[MACE-MPA-0 (machine-learned potential)] La6Te4SO [C2/m]: volume per atom = 29.2 Å³/atom
[PET-OMat-S+D3(BJ) (machine-learned potential)] ZnCdSSe [#8], under an applied pressure of 0.5 GPa: volume per atom = 23.7 Å³/atom
[GFN1-xTB (tight binding)] GeGa2O4 [#40], biaxial ε_∥ = +1%, (010) plane: volume per atom = 15.8 Å³/atom
[PET-OMat-S (machine-learned potential)] PtNiB2 [Pmn21]: volume per atom = 9.8 Å³/atom
[r2SCAN] Cd3Hg2S4Te [#44]: volume per atom = 27.4 Å³/atom
[HSE12] AlSbO4 [#65]: volume per atom = 10.1 Å³/atom
[LDA] Zn4SSe2Te [Pmm2]: volume per atom = 21.9 Å³/atom
[PBEsol] GaAl2P3 [Cmc21]: volume per atom = 20.3 Å³/atom
[optB88-vdW] SnPt3S8 [C2/m]: volume per atom = 20.0 Å³/atom
[r2SCAN+rVV10] CoGe [P6/mmm]: volume per atom = 13.4 Å³/atom
[HSE06] LaHgSbO [P4/nmm]: volume per atom = 23.1 Å³/atom
[mBEEF] Ca2MgPd2 [#71]: volume per atom = 23.1 Å³/atom
[PBEsol] 8H-SiC [P63mc], -1.5% uniaxial strain along [1-100]: volume per atom = 10.2 Å³/atom [experiment: unstrained SiC (8-layer polytype, P63mc): volume 10.34 Å³/atom (diffraction)]
[r2SCAN+D4] In4P3Sb [#38], biaxial ε_∥ = +1.5%, (100) plane: volume per atom = 28.2 Å³/atom
[TPSS] MgSc2In [Fm-3m]: volume per atom = 22.1 Å³/atom
[MS-PBEl] Sr3BPO3 [#194]: volume per atom = 19.7 Å³/atom [experiment: volume 19.02 Å³/atom (diffraction)]